DFT results

Calculations on Ni3HgAlGa (space group Pmmm) (+0.5% biaxial strain in the (001) plane) with PBEsol yield a volume of 12.9 Å³/atom. Calculations on SnPSe (space group Pnna) ((001) in-plane biaxial strain of -3%) with rev-vdW-DF2 yield a volume of 26.7 Å³/atom. With HSE06, we obtain for Hf2TiSiC4 (space group P3m1) (P3m1 atomic arrangement with 20% mixed pairs) a volume of 13.7 Å³/atom. Calculations on BaCuAg2In (space group I4mm) (+1.5% uniaxial strain along [001]) with r2SCAN yield a volume of 24.4 Å³/atom. With PET-OMat-S+D3(BJ) (machine-learned potential), we obtain for C4H9NO4Se (space group Pc) (+1.6% biaxial strain in the (001) plane) a volume of 9.8 Å³/atom. Calculations on K3AlF6 (space group Fm-3m) (+1% biaxial strain in the (001) plane) with HSE06 yield a volume of 16.3 Å³/atom. Calculations on AlInBi4Se8 (space group P2/m) with CHGNet 0.3.0 (machine-learned potential) yield a volume of 27.2 Å³/atom. Calculations on Hf4Fe3Zn (space group P4/mmm) with PBEsol yield a volume of 15.5 Å³/atom. With rev-vdW-DF2, we obtain for TaSn2PtS8 (space group P2/m) ((001) in-plane biaxial strain of -1%) a volume of 21.1 Å³/atom. Calculations on RuCuZn2 (space group R-3m) with PET-OMAD-S (machine-learned potential) yield a volume of 12.9 Å³/atom. With r2SCAN+D3(BJ), we obtain for ZnS2C2Se6F6 (space group R-3) (at 2 GPa) a volume of 17.7 Å³/atom. Calculations on UBC (space group Cmcm) (+0.8% biaxial strain in the (001) plane) with PET-OMat-S (machine-learned potential) yield a volume of 12.0 Å³/atom. With SevenNet-0 (machine-learned potential), we obtain for ScHfNO2 (space group Imma) (at p = 2.5 GPa) a volume of 12.1 Å³/atom. Calculations on Ag5Pd3Al (space group Imm2) ((010) in-plane biaxial strain of +1.2%) with r2SCAN yield a volume of 16.3 Å³/atom. Calculations on Bi3O4I (space group P4/mmm) with vdW-DF3-opt2 yield a volume of 19.2 Å³/atom. Calculations on Rh3Co4Ni (space group Pmm2) with PBEsol yield a volume of 11.8 Å³/atom. Calculations on Ca3PtPd8 (space group R-3m) with PET-OMAD-S (machine-learned potential) yield a volume of 17.9 Å³/atom. Calculations on C20H16Br2 (space group P-1) (at p = 1.5 GPa) with r2SCAN+D3(BJ) yield a volume of 9.3 Å³/atom. When C20H16Br2 (P-1) at ambient pressure is measured, the volume is 10.60 Å³/atom (133 K, diffraction). Calculations on Sn2Cd3Se2Te3 (space group C2/m) with PET-OMAD-S (machine-learned potential) yield a volume of 26.6 Å³/atom. Calculations on K2Cr2B2O7 (space group P1) with PBE+U yield a volume of 15.2 Å³/atom. Calculations on MnMoP2 (space group P63/mmc) with LDA yield a volume of 12.9 Å³/atom. With PBEsol, we obtain for TaMn2In (space group P4/mmm) a volume of 14.8 Å³/atom. Calculations on Pt2NbGe2 (space group I4/mmm) with HSE06 yield a volume of 16.5 Å³/atom. With PBEsol, we obtain for Sc2Al2GaN5 (space group R-3m) a volume of 9.7 Å³/atom. Calculations on NaCl-type NpTe with r2SCAN yield a volume of 31.1 Å³/atom. Calculations on Ca4TeSF4 (space group Cmmm) (under uniaxial strain of -1.2% in the [010] direction) with PBEsol yield a volume of 17.6 Å³/atom. With HSE06+D3, we obtain for 1T-HfSe2 (under uniaxial strain of +1.5% in the [0001] direction) a volume of 25.9 Å³/atom. Calculations on Ti2MoGe6 (space group C222) ((001) in-plane biaxial strain of -1%) with HSE06 yield a volume of 15.0 Å³/atom. With SevenNet-l3i5 (machine-learned potential), we obtain for BaPrAlO4 (space group I4mm) (remark: doubtful: it relaxed to a cell whose proportions differ from the given one's by over 8%) a volume of 14.1 Å³/atom. Calculations on Ag3P11 (space group Cm) with r2SCAN yield a volume of 20.4 Å³/atom. In experiments on Ag3P11 (Cm), the volume is 20.31 Å³/atom (diffraction). Calculations on HfZr2PdNi3Sb4 (space group Pm) ((001) in-plane biaxial strain of +1.6%) with r2SCAN yield a volume of 19.7 Å³/atom. With rMS-RPBEl, we obtain for CsTlSe (space group P4/nmm) a volume of 41.8 Å³/atom.